Task: estimate the PET-OMAD-S+D3(BJ) (machine-learned potential) result for ScInN2 (space group R-3m, #166) (+1% biaxial strain in the (0001) plane).
Answer: volume 11.7 Å³ per atom

Q: What does rev-vdW-DF2 give for TiSiP2I2 (space group Pm, #6) (at 0.5 GPa)?
A: The density of states within about 0.2 eV of the Fermi energy is 0.320 states/eV per atom.

When Cu3Sn (Pmmn) is measured, the volume is 14.05 Å³/atom (diffraction).
Q: What does DFT (PBE) give for epsilon-Cu3Sn (space group Pmmn)?
A: The volume is 14.9 Å³ per atom.

Task: estimate the PBEsol+SOC result for α-magnesium bismuthide.
Answer: volume 27.7 Å³ per atom

Experiment gives WN (P-6m2) a volume of 10.23 Å³/atom (diffraction).
Task: estimate the vdW-DF-cx result for tungsten mononitride (space group P63mc, #186).
Answer: volume 11.6 Å³ per atom

Experimentally, unstrained Na3BiO4 (monoclinic, P2/c) has a band gap of 2.61 eV (powder).
Task: estimate the HSE06@PBE result for Na3BiO4 (space group Cmmm) (-1.6% biaxial strain in the (001) plane).
Answer: calculated energy gap 2.36 eV

Q: What does SCAN give for Cd2Hg2ZnTe5 (space group Imm2, #44) (remark: doubtful: it includes the strain energy of another functional's geometry)?
A: The formation energy from the elements is -0.34 eV atom⁻¹.

As measured, InAs0.50Sb0.50 (alloy, zinc blende, F-43m) has a band gap of 0.11 eV (film, 5 K, magneto-infrared transmission).
Q: What does PBE+D3 give for In2AsSb (space group P-4m2) (+3% biaxial strain in the (001) plane, other dimensions held)?
A: The calculated energy gap is 0.00 eV.

Task: estimate the DFT (PBE) result for PdCuSn8 (space group C222) (-1.2% uniaxial strain along [100]).
Answer: density of states within about 0.2 eV of the Fermi energy 0.417 states/eV per atom and uniaxial normal stress (compression negative) -0.637 GPa

Q: What does DFT (LDA) give for B1 strontium telluride (+0.8% biaxial strain in the (001) plane)?
A: The hole conductivity effective mass (directional harmonic mean) is 0.314 m₀, the strain energy E_s is 1.354 meV atom⁻¹ and the average in-plane stress (tensile positive) is 0.797 GPa.

Task: estimate the DFT (LDA) result for Cd3Hg2S2Te3 (space group Cm, #8) (+3% biaxial strain in the (001) plane, other dimensions held).
Answer: calculated energy gap 0.00 eV

Task: estimate the DFT (PBE) result for AlB3N4 (space group P3m1) (remark: doubtful).
Answer: hole conductivity effective mass (directional harmonic mean) 0.994 m₀

Task: estimate the PBE+D3(BJ) result for VSnS2Se2 (space group P3m1).
Answer: volume 21.2 Å³ per atom

Task: estimate the r2SCAN+D3(BJ) result for In7GaTe4Se4 (space group Pm, #6) (+2% uniaxial strain along [100]).
Answer: strain energy E_s 2.069 meV atom⁻¹ and uniaxial normal stress (compression negative) 1.051 GPa

Q: What does MACE-MPA-0 (machine-learned potential) give for W6RhPt (space group P4/mmm, #123) (+1% biaxial strain in the (001) plane)?
A: The strain energy E_s is 2.051 meV atom⁻¹ and the average in-plane stress (tensile positive) is 2.037 GPa.

Task: estimate the HSEsol result for CsHfBr3 (space group P63/mmc, #194).
Answer: calculated energy gap 0.00 eV

Q: What does DFT (LDA) give for Ge2InSbTe5 (space group P3m1, #156)?
A: The density of states within about 0.4 eV of the Fermi energy is 0.318 states/eV per atom.

Task: estimate the BLYP result for L12 AgAu3 (+0.5% biaxial strain in the (001) plane).
Answer: volume 19.7 Å³ per atom

Task: estimate the DFT (r2SCAN) result for Pt7Si4 (space group Imm2, #44) (at 4 GPa).
Answer: density of states within about 0.4 eV of the Fermi energy 0.289 states/eV per atom

Q: What does DFT (PBEsol) give for CdZn2O3 (space group Cm)?
A: The unit-cell edge length a is 12.16 Å, the lattice constant b is 3.330 Å, the c lattice constant is 8.062 Å, the theoretical density is 6.114 g cm⁻³, the nearest-neighbor distance averaged over all atoms is 2.003 Å and the β (conventional cell) is 104.3 deg.

Task: estimate the MEAM (force field) result for MnFeCo6 (space group P4/mmm, #123) (-1.6% uniaxial strain along [110]).
Answer: strain energy E_s 2.123 meV atom⁻¹ and uniaxial normal stress (compression negative) -3.872 GPa

Task: estimate the DFT (PBE) result for LaYAl2O6 (space group Imm2, #44) (+0.5% biaxial strain in the (001) plane).
Answer: unit-cell edge length a 5.367 Å, lattice constant b 7.590 Å, c lattice constant 5.344 Å, theoretical density 5.763 g cm⁻³, nearest-neighbor distance averaged over all atoms 2.002 Å and shortest O–X distance (X in the first shell) 1.915 Å

Task: estimate the DFT (PBEsol) result for GeGaInSe4 (space group I-4m2).
Answer: volume 22.8 Å³ per atom

Task: estimate the MACE-MPA-0 (machine-learned potential) result for LiAlCr4S8 (space group F-43m).
Answer: Voigt–Reuss–Hill shear modulus 33.27 GPa, Hill-averaged Young's modulus 88.01 GPa, second-order elastic constant C11 113.6 GPa, second-order elastic constant C12 67.14 GPa, second-order elastic constant C44 42.31 GPa and isotropic Poisson ratio (VRH) 0.323

Q: What does PET-OMAD-S (machine-learned potential) give for Ti3B2Si (space group P63/mmc, #194)?
A: The second-order elastic constant C44 is 129.6 GPa.

Task: estimate the DFT (PBEsol) result for MoGeSi (space group P4/mmm, #123) (-0.75% biaxial strain in the (001) plane).
Answer: unit-cell edge length a 3.218 Å, c lattice constant 8.026 Å, theoretical density 7.859 g cm⁻³, nearest-neighbor distance averaged over all atoms 2.610 Å, shortest Si–X distance (X in the first shell) 2.562 Å and longest Si–X distance (X = first-shell neighbor) 2.732 Å

Task: estimate the PET-OMat-S (machine-learned potential) result for Ta2Nb2AsP3 (space group C2, #5) (-1% uniaxial strain along [100]).
Answer: volume 16.4 Å³ per atom

Q: What does MS2 give for Ta2NbN3 (space group Cm, #8) (-2.4% biaxial strain in the (001) plane)?
A: The calculated energy gap is 0.00 eV.

Q: What does PBE+D3(BJ) give for HfSSe (space group P-3m1, #164) (P-3m1 order with 12% unlike pairs)?
A: The theoretical density is 7.015 g cm⁻³, the nearest-neighbor distance averaged over all atoms is 2.601 Å, the unit-cell edge length a is 3.657 Å and the c lattice constant is 23.67 Å.

Q: What does DFT (PBE) give for CoAuGe2 (space group Pmn21) (-3% uniaxial strain along [100])?
A: The density of states within about 0.2 eV of the Fermi energy is 0.406 states/eV per atom, the strain energy E_s is 2.945 meV atom⁻¹ and the uniaxial normal stress (compression negative) is -1.641 GPa.

Q: What does SevenNet-0 (machine-learned potential) give for CaZrO2F2 (space group R3m, #160)?
A: The formation energy from the elements is -3.49 eV atom⁻¹.

Q: What does rev-vdW-DF2 give for MoRu (space group P-6m2, #187) (at 5 GPa)?
A: The density of states within about 0.2 eV of the Fermi energy is 0.909 states/eV per atom and the avg. Fermi velocity v_F is 5.133 10⁵ m/s.